DFT results

| Crystal | Space group | Functional | Remark | Computed band gap Eg [eV] | measured |
|---|---|---|---|---|---|
| NaLiAl4Si2O10(OH)2 | C2, monoclinic | DFT-HSE06 | - | 7.24 | - |
| TlZrS2F | P21/m, monoclinic | DFT-HSE06 | - | 1.90 | - |
| Ba2Pt2Sn | Immm, orthorhombic | DFT-HSE06 | - | 0.00 | - |
| Cm2Br3 | C2/m, monoclinic | DFT-HSE06 | - | 1.11 | - |
| NdVO4 | I41/amd, tetragonal | GW (G₀W₀@r²SCAN) | 4f levels left out | 5.25 | optical gap = 3.72 eV (at room temperature, by reflectance and optical absorption, on a single crystal) |
| Ba3Lu2WO9 | P-3m1, trigonal | DFT-HSE06 | - | 3.84 | - |
| La4Ir3Cu | Pmm2, orthorhombic | DFT-r2SCAN | - | 0.00 | - |
| LaNiScS3 | P21/m, monoclinic | DFT-HSE06 | - | 0.00 | - |
| RbCr4O8 | I4/m, tetragonal | DFT-HSE06 | - | 0.10 | - |
| CaTi2SnO6 | Amm2, orthorhombic | DFT-HSE06 | - | 2.87 | - |
| Cu6ScO8Cl | Fm-3m, cubic | DFT-HSE06 | - | 0.00 | - |
| Na2ZnCoF6 | P21/c | DFT-HSE06 | - | 5.02 | - |